Q: What does MACE-MPA-0 (machine-learned potential) give for HfCrN2 in P4/mmm (remark: without LO-TO splitting)?
A: The top optical phonon is 474 cm⁻¹.

Q: What does DFT-PBE give for GaBNP in P3m1 (at 10 GPa) (remark: without LO-TO splitting)?
A: The top optical phonon is 913 cm⁻¹.

Task: estimate the SevenNet-l3i5 (machine-learned potential) result for Hf3Nb3Al6C10 in P-3m1 (remark: without LO-TO splitting).
Answer: top optical phonon 840 cm⁻¹

Q: What does MACE-MPA-0 (machine-learned potential) give for TaSiC2 in P3m1 (remark: without LO-TO splitting)?
A: The top optical phonon is 593 cm⁻¹.

Q: What does BLYP give for LaAgO2 in P63/mmc (remark: without LO-TO splitting)?
A: The top optical phonon is 574 cm⁻¹.

Q: What does PET-MAD-S 1.6 (machine-learned potential) give for Ti4ZnGeC2 in P-6m2 (remark: without LO-TO splitting)?
A: The top optical phonon is 638 cm⁻¹.

Q: What does PET-OMat-S (machine-learned potential) give for Y2Sc3InP6 in Cm (remark: without LO-TO splitting)?
A: The top optical phonon is 323 cm⁻¹.

Q: What does SevenNet-0 (machine-learned potential) give for Nb4CN3 in P-3m1 (remark: without LO-TO splitting)?
A: The top optical phonon is 599 cm⁻¹.

Q: What does PET-OMat-S (machine-learned potential) give for CoNi3B2 in Fmm2 (remark: without LO-TO splitting)?
A: The top optical phonon is 492 cm⁻¹.

Q: What does DFT-PBEsol give for In2PAs in P-4m2 (+1.5% (001) biaxial strain) (remark: without LO-TO splitting)?
A: The top optical phonon is 293 cm⁻¹.

Task: estimate the DFT-PBE result for HfTaC2 in P4/mmm (remark: without LO-TO splitting).
Answer: top optical phonon 631 cm⁻¹

Q: What does MACE-MPA-0 (machine-learned potential) give for ScLuAl2O6 in I-42m (remark: without LO-TO splitting)?
A: The top optical phonon is 835 cm⁻¹.

Q: What does SevenNet-l3i5 (machine-learned potential) give for half-Heusler VFeSb (remark: without LO-TO splitting)?
A: The top optical phonon is 248 cm⁻¹.

As measured, AlP (F-43m) has a zone-centre TO phonon of 54.5 meV (zincblende).
Q: What does PET-MAD-S 1.6 (machine-learned potential) give for zinc-blende AlP in F-43m (remark: without LO-TO splitting)?
A: The top optical phonon is 434 cm⁻¹.

Experimentally, PtS2 (P-3m1) has a highest zone-centre phonon of 343 cm⁻¹ (film, Raman).
Task: estimate the PET-MAD-S 1.6+D3(BJ) (machine-learned potential) result for PtS2 in P-3m1 (-1% (0001) biaxial strain) (remark: doubtful: it relaxed to a cell whose proportions differ from the given one's by over 8%; without LO-TO splitting).
Answer: top optical phonon 359 cm⁻¹

Q: What does SevenNet-0 (machine-learned potential) give for a two-dimensional structure of VSe2 (biaxially strained in plane by +0.8%) (remark: not the ground state; without LO-TO splitting)?
A: The top optical phonon is 253 cm⁻¹.